r2SCAN meta-GGA predicts that La3Y5O12 in P1 has an electronic permittivity of 3.87, an ionic permittivity of 10.9, a refractive index of 1.97, a birefringence of 0.004, a reflectance below the gap of 0.106 and an electronic polarisability of 37.8 Å³ per formula unit.

HSE06 hybrid DFT predicts that Cu(PF6)F in Imma has an electronic permittivity of 1.92, a refractive index of 1.39, a birefringence of 0.066, a reflectance below the gap of 0.026 and an electronic polarisability of 6.54 Å³ per formula unit.

r2SCAN+U and HSE06 predicts that CrNbO₆Ti in P4₂nm, no. 102 (remark: has imaginary modes) has an electronic permittivity of 5.71, a refractive index of 2.39, a birefringence of 0.173, a reflectance below the gap of 0.168, an electronic polarisability of 14.1 Å³ per formula unit and a highest polar longitudinal frequency of 817 cm-1.

HSE06 hybrid DFT predicts that Cl₅K₂MoO in Pnma, no. 62 has an electronic permittivity of 2.96, a refractive index of 1.72, a birefringence of 0.043, a reflectance below the gap of 0.070 and an electronic polarisability of 20.7 Å³ per formula unit.

HSE06 hybrid DFT gives BaLaAuTe2Se in Cmcm an electronic permittivity of 7.93, a refractive index of 2.82, a birefringence of 0.081, a reflectance below the gap of 0.227 and an electronic polarisability of 31.4 Å³ per formula unit.

r2SCAN meta-GGA gives K2LiAlP2 in Ibam an electronic permittivity of 5.31, an ionic permittivity of 4.35, a refractive index of 2.30, a birefringence of 0.280, a reflectance below the gap of 0.156 and an electronic polarisability of 19.4 Å³ per formula unit.

r2SCAN and r2SCAN+rVV10 gives C₁₂H₁₀CdN₂O₄ in I4₁22, no. 98 an electronic permittivity of 2.86, a refractive index of 1.69, a birefringence of 0.249, a reflectance below the gap of 0.066, an electronic polarisability of 27.1 Å³ per formula unit and a highest polar longitudinal frequency of 3178 cm-1.

HSE06 hybrid DFT predicts that Bi2SeS2 in Immm has an electronic permittivity of 14.0, a refractive index of 3.74, a birefringence of 0.531, a reflectance below the gap of 0.334 and an electronic polarisability of 28.6 Å³ per formula unit.

r2SCAN meta-GGA predicts that C₄LaN₈RbSi in I4̄, no. 82 has an electronic permittivity of 3.07, an ionic permittivity of 7.00, a refractive index of 1.75, a birefringence of 0.202, a reflectance below the gap of 0.075 and an electronic polarisability of 24.3 Å³ per formula unit.

HSE06 hybrid DFT predicts that layered perovskite F₄K₂Ni has an electronic permittivity of 2.10, a refractive index of 1.45, a birefringence of 0.013, a reflectance below the gap of 0.034 and an electronic polarisability of 6.71 Å³ per formula unit. Measurements on it find a refractive index of 1.432 (powder, at 589 nm, grain immersion in white light).

HSE06 hybrid DFT predicts that HfS₆Zr in Pm, no. 6 has an electronic permittivity of 6.48, a refractive index of 2.55, a birefringence of 0.478, a reflectance below the gap of 0.190 and an electronic polarisability of 25.5 Å³ per formula unit.

r2SCAN meta-GGA gives CMg₄N₄ in Pnma, no. 62 (remark: has imaginary modes) an electronic permittivity of 4.31, a refractive index of 2.08, a birefringence of 0.163, a reflectance below the gap of 0.122, an electronic polarisability of 12.5 Å³ per formula unit and a highest polar longitudinal frequency of 2159 cm-1.

HSE06 hybrid DFT predicts that CsK2CoO2 in I4/mmm has an electronic permittivity of 3.56, a refractive index of 1.89, a birefringence of 0.167, a reflectance below the gap of 0.094 and an electronic polarisability of 14.8 Å³ per formula unit.

HSE06 hybrid DFT predicts that GeKPrSe₄ in P2₁, no. 4 has an electronic permittivity of 5.22, a refractive index of 2.28, a birefringence of 0.316, a reflectance below the gap of 0.153 and an electronic polarisability of 28.5 Å³ per formula unit.

HSE06 hybrid DFT gives Fe₃(SO₄)₂(OH)₅·2H₂O in P1, no. 1 an electronic permittivity of 3.13, a refractive index of 1.77, a birefringence of 0.103, a reflectance below the gap of 0.077 and an electronic polarisability of 26.0 Å³ per formula unit. Experimentally, Fe6S4O21(H2O)9 (borgstroemite, R-3m) has a refractive index of 1.816 (at 589 nm, single tabulated value).

HSE06 hybrid DFT predicts that AsCa₃P in P2₁/c, no. 14 has an electronic permittivity of 7.40, a refractive index of 2.72, a birefringence of 0.076, a reflectance below the gap of 0.214 and an electronic polarisability of 21.4 Å³ per formula unit.

r2SCAN+U and HSE06 gives CdCe₂O₂Se₂ in P4₂/nmc, no. 137 an electronic permittivity of 5.80, an ionic permittivity of 18.3, a refractive index of 2.41, a birefringence of 0.081, a reflectance below the gap of 0.171 and an electronic polarisability of 22.4 Å³ per formula unit.

HSE06 hybrid DFT predicts that Al₅Sb₃Se₃ in Pmm2, no. 25 has an electronic permittivity of 7.28, a refractive index of 2.70, a birefringence of 0.085, a reflectance below the gap of 0.211 and an electronic polarisability of 49.7 Å³ per formula unit.

HSE06 hybrid DFT gives Pt₃Rb₂S₄ in Fmmm, no. 69 an electronic permittivity of 5.54, a refractive index of 2.35, a birefringence of 0.495, a reflectance below the gap of 0.163 and an electronic polarisability of 31.6 Å³ per formula unit.

HSE06 hybrid DFT gives tuite (Ca₃O₈P₂) an electronic permittivity of 2.93, a refractive index of 1.71, a birefringence of 0.021, a reflectance below the gap of 0.069 and an electronic polarisability of 13.8 Å³ per formula unit. Measurements on it find a refractive index of 1.706 (at 589 nm, along c, immersion method). Measurements on Ca3O8P2 (α, P21/c) find a size of the birefringence of 0.003.

r2SCAN meta-GGA predicts that Na₂O₈Si₃Zn in P2₁, no. 4 has an electronic permittivity of 2.48, an ionic permittivity of 4.15, a refractive index of 1.57, a birefringence of 0.024, a reflectance below the gap of 0.050 and an electronic polarisability of 14.0 Å³ per formula unit.

HSE06 hybrid DFT gives AlS₅SbSr₂ in Cmc2₁, no. 36 an electronic permittivity of 5.90, a refractive index of 2.43, a birefringence of 0.263, a reflectance below the gap of 0.174 and an electronic polarisability of 32.3 Å³ per formula unit.

HSE06 hybrid DFT predicts that BaO₅TeZn in C2/c, no. 15 has an electronic permittivity of 3.54, a refractive index of 1.88, a birefringence of 0.069, a reflectance below the gap of 0.094 and an electronic polarisability of 12.6 Å³ per formula unit.

HSE06 hybrid DFT predicts that Ag2GaBO4 in I-4 has an electronic permittivity of 4.05, a refractive index of 2.01, a birefringence of 0.024, a reflectance below the gap of 0.113 and an electronic polarisability of 10.8 Å³ per formula unit.

PBEsol+U gives As₂CoO₆ in P3̄1m, no. 162 an electronic permittivity of 4.51, an ionic permittivity of 7.01, a refractive index of 2.12, a birefringence of 0.144, a reflectance below the gap of 0.129 and an electronic polarisability of 11.5 Å³ per formula unit.

r2SCAN and HSE06 gives BaCuO₆Te in P312, no. 149 an electronic permittivity of 5.72, an ionic permittivity of 6.89, a refractive index of 2.39, a birefringence of 0.728, a reflectance below the gap of 0.168 and an electronic polarisability of 19.3 Å³ per formula unit.

r2SCAN+rVV10 and HSE06 gives AgSeS2O8 in C2/m (remark: has imaginary modes) an electronic permittivity of 3.56, a refractive index of 1.89, a birefringence of 0.240, a reflectance below the gap of 0.094, an electronic polarisability of 17.7 Å³ per formula unit and a highest polar longitudinal frequency of 1333 cm-1.

HSE06 hybrid DFT gives Li5VO(PO4)2 in Ibam an electronic permittivity of 2.93, a refractive index of 1.71, a birefringence of 0.146, a reflectance below the gap of 0.069 and an electronic polarisability of 15.5 Å³ per formula unit.

r2SCAN+U and HSE06 gives MgFeF4 in Cmmm an electronic permittivity of 2.13, an ionic permittivity of 3.90, a refractive index of 1.46, a birefringence of 0.029, a reflectance below the gap of 0.035 and an electronic polarisability of 4.54 Å³ per formula unit.

HSE06 hybrid DFT gives As₄MgSi₂Zn in I4̄, no. 82 an electronic permittivity of 9.42, a refractive index of 3.07, a birefringence of 0.036, a reflectance below the gap of 0.259 and an electronic polarisability of 31.6 Å³ per formula unit.

r2SCAN and HSE06 gives MnO₆Pt₂ in P3̄1m, no. 162 an electronic permittivity of 10.1, an ionic permittivity of 10.4, a refractive index of 3.17, a birefringence of 0.040, a reflectance below the gap of 0.271 and an electronic polarisability of 16.3 Å³ per formula unit.

r2SCAN+U and HSE06 predicts that FeV3O8 in Cm has an electronic permittivity of 5.70, an ionic permittivity of 16.7, a refractive index of 2.39, a birefringence of 0.279, a reflectance below the gap of 0.168 and an electronic polarisability of 20.1 Å³ per formula unit.